crystal & symmetry & case & theory & result & measured \\
\hline
rock-salt LiCl & Fm-3m & - & PBE0 & static dielectric constant 14.2 & static permittivity 11.1 \\
L12 FeNi3 & Pm-3m & - & rVV10 & spin moment per Fe atom 2.87 Bohr magnetons; spin moment per Ni atom 0.69 Bohr magnetons & ordered moment 2.97 μB (for Fe, neutron diffraction), ordered moment 0.62 μB (for Ni, neutron diffraction) \\
rock-salt TiN & Fm-3m & - & BEEF-vdW & formation energy from the elements -1.64 eV per atom & formation enthalpy -338 kJ/mol (rock-salt (B1), 293 K) \\
orthorhombic La₄FeSb₂Se₁₀ & Pbcm, no. 57 & - & PBEsol & lattice parameter a 15.495 Å; lattice parameter b 7.815 Å; c-axis lattice parameter 13.575 Å & a = 15.596, b = 7.869, c = 13.96 Å (293 K, diffraction, on the paper's own axes) \\
monoclinic InSb₂Se₄Br & C2/m, no. 12 & - & vdW-DF3-opt2 & average volume per atom 27.5 Å^3/atom & volume 27.35 Å³/atom (293 K, diffraction) \\
cubic GdPd₃ & Pm-3m, no. 221 & - & AM05 & formation energy from the elements -0.84 eV per atom & formation enthalpy -319 kJ/mol, or -0.826 eV/atom (powder, direct synthesis calorimetry) \\
double perovskite Cs₂NaFeCl₆ & Fm-3m, no. 225 & - & vdW-DF-cx & lattice parameter a 10.300 Å & a = 10.34 Å (300 K, diffraction) \\
cubic Lu₂O₃ & Ia-3, no. 206 & - & optB86b-vdW & bulk modulus B_0 157 GPa & bulk modulus 144 GPa (powder, equation of state) \\
willemite-type Zn₂GeO₄ & - & structure relaxed at the r²SCAN level & G0W0 from r²SCAN & calculated energy band gap 4.88 eV & band gap 4.9 eV (300 K) \\
cubic Cr₂₃C₆ & Fm-3m, no. 225 & - & PBE0 & formation energy from the elements 0.20 eV per atom & formation enthalpy -87.2 kcal/mol, or -0.13 eV/atom (298 K) \\
zircon TbVO₄ & - & - & SCAN & lattice parameter a 7.121 Å; c-axis lattice parameter 6.277 Å & a = 7.183, c = 6.331 Å (tetragonal zircon, diffraction) \\
melilite-type Ca₂ZnSi₂O₇ & - & - & r²SCAN+rVV10 & average volume per atom 12.5 Å^3/atom & volume 12.80 Å³/atom (diffraction) \\